Computed values

According to r²SCAN+rVV10, SbSeI (Pnma) has a volume per atom of 32 A^3/atom. Experimentally, it has a volume of 31.15 Å³/atom (diffraction). According to r2SCAN meta-GGA, Pd2C (Pmmn) has a volume per atom of 13 A^3/atom. At the r2SCAN meta-GGA level, Cd1 Ga4 O8 Sr1 (Imm2) shows a volume per atom of 13 A^3/atom. According to rev-vdW-DF2, Sb4Te2S (R-3m) has a volume per atom of 30 A^3/atom. According to r²SCAN+rVV10, As1 Cu1 In1 O5 (P4/nmm) has a volume per atom of 13 A^3/atom. At the r²SCAN+rVV10 level, Na1 Sb1 Se2 (C2/c) shows a volume per atom of 26 A^3/atom. At the r2SCAN meta-GGA level, Ir3 O5 (P2₁/c) shows a volume per atom of 11 A^3/atom. At the r²SCAN+rVV10 level, ZrRuP2 (Pbcn) shows a volume per atom of 16 A^3/atom.